crystal  space group  system  functional  remark  computed band gap E$_g$ [eV]  experiment
rock-salt SrSe  Fm-3m  -  vdW-DF-cx  -  2.14  band gap 3.81 eV (NaCl type, single crystal, 2 K, indirect, X conduction band to Gamma valence band)
orpiment (As2S3)  P21/c  -  DFT-HSE06  it relaxed far from the starting structure  3.10  band gap 2.5 eV (monoclinic)
K3 Na1 Se8 Sn3  P4/nbm, #125  -  vdW-DF-cx  -  1.38  K3 Na1 Se8 Sn3 (tetragonal): band gap 2.2 eV
InAlP2  I-42d  -  DFT-PBE  -  1.67  In0.5Al0.5P (zincblende random alloy, F-43m): smallest direct gap 2.6 eV (film, low-temperature optical absorption)
Eu1 Ga2 Se4  Fddd, #70  using the r2SCAN-rVV10 relaxed structure  LC-ωPBE  -  6.97  -
rocksalt yttrium nitride  -  -  PBE+D3  -  0.17  band gap 1.5 eV
InSb2S4Cl  C2/m  -  HSEsol  -  2.18  band gap 1.8 eV (UV-vis diffuse reflectance)
tetragonal CsPb2Br5  I4/mcm  on the r2SCAN+rVV10 structure  G0W0 from r²SCAN, plus r²SCAN's shift by spin-orbit coupling  -  4.21  optical gap 3.4 eV (tetragonal layered, single crystal, UV-vis absorption)
Bi2 Cd1 S4  C2/m, #12  -  DFT-HSE06  -  2.20  -
chalcopyrite CdSnP2  I-42d  on the r2SCAN+rVV10 structure  DFT-HSE06  -  1.20  band gap 1.17 eV
CdP4  P21/c  -  DFT-r2SCAN  -  0.61  band gap 1.15 eV (monoclinic, polycrystal, thermal gap from electrical measurements, resistivity and Hall constant)
α-lithium orthoborate  -  -  DFT-HSE06  -  7.24  -
wurtzite CdSe  P63mc  on the r2SCAN+rVV10 structure  G0W0 from r²SCAN  -  1.82  band gap 1.74 eV (α, 298 K)
rhenium(VII) oxide  P2$_1$2$_1$2$_1$, #19  -  DFT-PBE  it relaxed far from the starting structure  2.87  -
magnesium bromide  P$\bar{3}$m1, #164  -  DFT-HSE06  -  5.76  band gap 8.2 eV
Ba(N3)2  P21/m  -  r²SCANh  -  5.01  -